{"formula": "Mg2Cd4TeSSe4", "sg": "C2/m", "case": "-2.25% biaxial strain in the (001) plane", "xc": "AM05", "strain-induced change in total energy [meV/atom]": 8.286, "mean in-plane stress σ_∥ (positive = tensile) [GPa]": -2.692}
{"formula": "Ta2O5", "sg": "Cmmm", "xc": "SCAN+rVV10", "E_form [eV/atom]": -3.10, "measured": "Ta2O5 (phase not stated): formation enthalpy -2050 kJ/mol (293 K)"}
{"formula": "NbAuAl2", "sg": "P4/mmm, #123", "xc": "PBEsol", "Debye temperature Θ_D from the average sound velocity [K]": 290.9}
{"formula": "BaMgPH", "sg": "P63mc, #186", "case": "-3% isotropic strain within the (0001) plane", "xc": "HSE06", "calculated lowest direct band-gap energy E_dir [eV]": 2.256, "strain-induced change in total energy [meV/atom]": 14.23, "mean in-plane stress σ_∥ (positive = tensile) [GPa]": -3.438}
{"formula": "YCo4Sn", "sg": "Cmmm, #65", "xc": "HSE06", "calculated band gap [eV]": 0.00}
{"formula": "RuAl3", "sg": "C2/c, #15", "xc": "r2SCAN+SOC", "near-Fermi-level density of states (DOS, window half-width ≈ 0.2 eV) [states/eV per atom]": 0.620}
{"formula": "RuNi", "sg": "R-3m, #166", "xc": "CHGNet 0.3.0 (machine-learned potential)", "lowest zone-centre optic mode frequency (negative when imaginary) [cm⁻¹]": -28.21}
{"formula": "MnFe2Sn", "sg": "Fm-3m, #225", "xc": "HSE06", "remark": "not the ground state; doubtful", "V/N [A^3/atom]": 15.5}
{"formula": "Zr2Pd2LiAg", "sg": "Amm2, #38", "xc": "HSE06", "Debye temperature Θ_D from the average sound velocity [K]": 315.6}
{"formula": "In3GaN3Sb", "sg": "Pmm2, #25", "xc": "MACE-MPA-0 (machine-learned potential)", "compression modulus [GPa]": 85}
{"formula": "W2MoC2Si", "sg": "Cm, #8", "xc": "r2SCAN+D3(BJ)", "E_form [eV/atom]": 0.10}
{"formula": "B7N4As3", "sg": "I-4m2, #119", "xc": "r2SCAN", "remark": "doubtful", "harmonic average of the effective mass of holes over crystal directions [m0]": 0.268}
{"formula": "TaW2", "sg": "Cmcm, #63", "case": "using the TaNb2 cell parameters", "xc": "HSEsol+SOC", "near-Fermi-level density of states (DOS, window half-width ≈ 0.2 eV) [states/eV per atom]": 0.384}
{"formula": "Pb3S2Te", "sg": "P-3m1, #164", "xc": "r2SCAN", "E_form [eV/atom]": -0.61}
{"formula": "cubic spinel Zn2GeO4", "xc": "WC", "V/N [A^3/atom]": 10.4, "measured": "Zn2GeO4 (R-3): volume 13.41 Å³/atom (diffraction)"}
{"formula": "In2MnSnS4", "sg": "I-42m, #121", "xc": "N12", "magnetic moment [μ_B/atom]": 0.00}
{"formula": "GaScInN3", "sg": "P2/m", "xc": "PBEsol", "lowest zone-centre optic mode frequency (negative when imaginary) [cm⁻¹]": -138.5}
{"formula": "K2PtF4", "sg": "P4/mmm, #123", "xc": "PET-MAD-S 1.6 (machine-learned potential)", "compression modulus [GPa]": 25}
{"formula": "CsZnAs", "sg": "C2/m, #12", "xc": "PBEsol", "remark": "without LO-TO splitting", "highest optical phonon frequency at Γ [cm⁻¹]": 267}
{"formula": "W2Ti2S7Se", "sg": "P3m1, #156", "case": "under biaxial strain of +3% in the (0001) plane, other dimensions fixed", "xc": "r2SCAN+D3(BJ)", "lowest zone-centre optic mode frequency (negative when imaginary) [cm⁻¹]": 13.47}
{"formula": "L12 Pt3Cd", "case": "-1.6% isotropic strain within the (001) plane", "xc": "PBEsol", "near-Fermi-level density of states (DOS, window half-width ≈ 0.2 eV) [states/eV per atom]": 0.886, "avg. Fermi velocity v_F [10⁵ m/s]": 4.445, "strain-induced change in total energy [meV/atom]": 5.387, "mean in-plane stress σ_∥ (positive = tensile) [GPa]": -3.667}
{"formula": "NbCuNi6", "sg": "Cmmm, #65", "case": "under biaxial strain of -3% in the (001) plane, other dimensions fixed", "xc": "PET-OMAD-S (machine-learned potential)", "strain-induced change in total energy [meV/atom]": 33.32, "mean in-plane stress σ_∥ (positive = tensile) [GPa]": -16.82}
{"formula": "SnS2", "sg": "P42/nmc, #137", "xc": "r2SCAN+D3(BJ)", "calculated band gap [eV]": 1.44, "measured": "SnS2 (CdI2 type, berndtite, P-3m1): band gap 2.2 eV"}
{"formula": "HfPt5", "sg": "Cmmm, #65", "xc": "r2SCAN", "V/N [A^3/atom]": 15.9}
{"formula": "LiLa2AuO2Se2", "sg": "P-4m2, #115", "xc": "PBEsol", "Debye temperature Θ_D from the average sound velocity [K]": 267.9}
{"formula": "Mg3Sr3As4P2", "sg": "P-62m, #189", "xc": "MACE-MPA-0 (machine-learned potential)", "V/N [A^3/atom]": 25.1}
{"formula": "YCo4Ga", "sg": "F-43m, #216", "case": "-3% uniaxial deformation along [001]", "xc": "rMS-RPBEl", "near-Fermi-level density of states (DOS, window half-width ≈ 0.2 eV) [states/eV per atom]": 1.065, "spin polarization near E_F [%]": -47.23, "largest local magnetic moment (spin contribution) [Bohr magnetons]": 1.449, "strain-induced change in total energy [meV/atom]": 1.208, "uniaxial stress (tension positive) [GPa]": -0.527, "measured": "unstrained YCo4Ga (alloy, P6/mmm): ordered moment 0.9 μB (for Co, 293 K, neutron powder diffraction)"}
{"formula": "BaIr2Sn2", "sg": "I4/mmm", "xc": "SevenNet-l3i5 (machine-learned potential)", "E_form [eV/atom]": -0.43}
{"formula": "Rb2Po", "sg": "I4/mmm", "xc": "DD-r2SCANH+SOC", "calculated band gap [eV]": 2.53}
{"formula": "In2AuAlSb2P2", "sg": "P1", "xc": "r2SCAN+rVV10", "remark": "doubtful: it includes the strain energy of another functional's geometry", "E_form [eV/atom]": -0.16}
{"formula": "Y2C3N6", "sg": "C2/m, #12", "case": "-3% isotropic strain within the (001) plane", "xc": "PBEsol", "V/N [A^3/atom]": 11.9}
{"formula": "BeBiO3", "sg": "R3, #146", "xc": "PBEsol", "harmonic average of the effective mass of holes over crystal directions [m0]": 2.112, "elastic stiffness constant C11 [GPa]": 189.9, "elastic stiffness constant C12 [GPa]": 75.09, "elastic stiffness constant C13 [GPa]": -5.05, "elastic stiffness constant C33 [GPa]": 26.14}